First-principles data

According to DFT (PBEsol), tantalum arsenide [#186] has a density of 11.77 g/cm³, a mean distance to the nearest neighbour of 2.598 Å, a lattice constant a of 2.995 Å, a lattice constant c of 9.294 Å and a shortest distance from Ta to another atom of 2.598 Å. According to DFT (PBEsol), In₂GeSiO₇ [#8] (remark: doubtful) has a hole mass (harmonic mean over directions) of 1.974 m_e. According to vdW-DF-C09, Cu₄Ag₂Ni [#107] (-4.5% biaxial strain in the (001) plane, other dimensions held) has a computed band gap of 0.0 eV. At the SevenNet-l3i5 (machine-learned potential) level, Cr₄BiLiO₈ [#119] (remark: doubtful) shows a bulk modulus of 129 GPa. According to hybrid DFT (HSE06), SnTiPb₂O₆ [#25] (+1.5% biaxial strain in the (001) plane) has a computed band gap of 3.4 eV. At the DFT (LDA) level, Tl₂ClI [#38] (-1.5% uniaxial strain along [100]) shows a volume of 31 Å³/atom. According to DFT (PBE), MoW₂NbSe₈ [#187] (-4.5% biaxial strain in the (0001) plane, other dimensions held) has a density of states within about 0.4 eV of the Fermi level of 0.257 states/eV per atom. At the DFT (PBE) level, Mo₃TaAs₄ [#25] shows a volume of 17 Å³/atom. According to PET-OMAD-S (machine-learned potential), Mg3Ag13 [P4mm] has an elastic constant C44 of 51.62 GPa, a Poisson's ratio (Hill average) of 0.321, a longitudinal speed of sound in a polycrystal of 4.006 km/s, a transverse speed of sound in a polycrystal of 2.057 km/s and an elastic Debye temperature of 267.6 K. At the DFT (PBEsol) level, SnInAg₆ [#123] (-1.5% biaxial strain in the (001) plane) (remark: doubtful) shows an energy relative to the unstrained cell of 1.309 meV/atom. According to DFT (LDA), Y3TlZnP4 [P-43m] has a mean electron mass of 0.59 m_e. According to PBE+U, Co5CrO8 [R-3m] has a lattice constant a of 5.799 Å and a lattice constant c of 14.30 Å. According to DFT (PBEsol), alpha-V2O5 [Pmmn] (+1% biaxial strain in the (100) plane, other dimensions held) has a mean distance to the nearest neighbour of 1.693 Å, a shortest distance from O to its first shell of neighbours of 1.582 Å and a longest distance from O to its first shell of neighbours of 2.041 Å. According to HSE06@PBE, Ge₂SSe [#31] (-1% uniaxial strain along [100]) has a computed smallest direct gap of 1.680 eV. Experimentally, unstrained Ge2SSe (alloy, Pnma) has a smallest direct gap of 1.38 eV (polarised absorption and photoreflectance). At the DFT (LDA) level, an atomically thin sheet of germanium monosulfide (+0.8% uniaxial strain in its plane, at right angles to a shortest lattice vector) shows an ionization energy of 5.0 eV. According to DFT (PBE), a sheet of GeSnSe4 (+0.8% biaxial strain in its plane) (remark: doubtful) has a mean electron mass of 0.38 m_e. At the vdW-DF-C09 level, Ni₂Ti₂GeSi [#31] (remark: doubtful: the average over energy may be far from the value at the Fermi level itself, and can even change the other way) shows a density of states within about 0.4 eV of the Fermi level of 0.559 states/eV per atom. At the PET-MAD-S 1.6 (machine-learned potential) level, MoWO₆ [#123] (remark: without LO-TO splitting) shows a top optical phonon of 891 cm-1. According to DFT (PBE), NiRuGe₂ [#123] has a volume of 14 Å³/atom. At the DFT (r2SCAN) level, CuAgBr₂ [#156] shows a hole mass (harmonic mean over directions) of 0.764 m_e. According to DFT (r2SCAN), Sn₄TiS₈Se₂ [#156] has a computed band gap of 0.4 eV. According to DFT (PBEsol), RuPdZn2 [Pmm2] (+1% biaxial strain in the (010) plane, other dimensions held) has a computed band gap of 0.0 eV. At the rVV10 level, Sn₄MoS₁₀ [#164] (remark: without LO-TO splitting) shows a top optical phonon of 346 cm-1. At the optB86b-vdW level, Hf₃S₄Se₂ [#156] shows a volume of 23 Å³/atom. At the DFT (PBE) level, Sc₂YLaO₆ [#164] (+2% biaxial strain in the (10-10) plane) shows a hole mass (harmonic mean over directions) of 1.632 m_e, an energy relative to the unstrained cell of 6.974 meV/atom and a mean in-plane stress, positive in tension of 3.974 GPa. At the DFT (r2SCAN) level, BiNi₂SrP [#107] shows a density of states within about 0.2 eV of the Fermi level of 0.772 states/eV per atom. At the WC level, 2H-zinc sulphide (started as wurtzite) (remark: doubtful: it includes the strain energy of another functional's geometry) shows an energy relative to the P63mc (form 1) structure of 1.86 meV/atom. At the DFT (r2SCAN) level, magnesium germanium nitride [#156] shows a lattice constant a of 3.209 Å, a lattice constant c of 5.353 Å, a density of 4.347 g/cm³ and a mean distance to the nearest neighbour of 1.873 Å. As measured, MgGeN2 (Pna21) has a density of 4.41 g/cm³ (X-ray density, X-ray powder diffraction). At the vdW-DF2 level, Zr₄Hf₃N₇ [#71] shows a density of states within about 0.4 eV of the Fermi level of 0.318 states/eV per atom. According to DFT (r2SCAN), Ba3ZrTi2O9 [Amm2] (-1% biaxial strain in the (001) plane) has an energy relative to the unstrained cell of 3.054 meV/atom and a mean in-plane stress, positive in tension of -3.683 GPa. According to PET-OMat-S (machine-learned potential), GeBiGaS₄ [#119] (at 0.5 GPa) has a volume of 22 Å³/atom. According to DFT (PBE), Ni₄Pd [#166] (spins ferromagnetic) (remark: doubtful: it includes the strain energy of another functional's geometry) has an energy of formation of 0.1 eV/atom.